Simulation summary

compound; symmetry; experiment; functional; result
lanthanum beryllate; C2/c; -; r²SCAN; "elastic shear modulus 82 GPa; Young's modulus 210 GPa"
CoBO₂F; C2; -; r2SCAN+rVV10; magnetization M 0.00 μB per atom
palladium sulfate; C2/c; -; HSE06; computed band-gap energy 3.23 eV
cadmium indium selenide; I4̄2m; -; r²SCAN; magnetization M 0.00 μB per atom
Sr₂Ni₃Sb₂O₁₂; P312; -; r²SCAN; E_form -1.72 eV/atom
LiFeSe₂; Pc; -; r²SCAN; "site magnetic moment (max.) 3.48 Bohr magnetons; net magnetization 0.00 T; magnetic energy difference ΔE = E_other − E_FM (lowest-energy other order) -250 meV per magnetic atom"
TaSbO₄; C2/c; TaSbO4 (Pna21): band gap 3.7 eV (powder, diffuse reflectance); HSE06; computed band-gap energy 3.44 eV
Fr2TiF6; P63mc; -; HSE06; magnetization M 0.00 μB per atom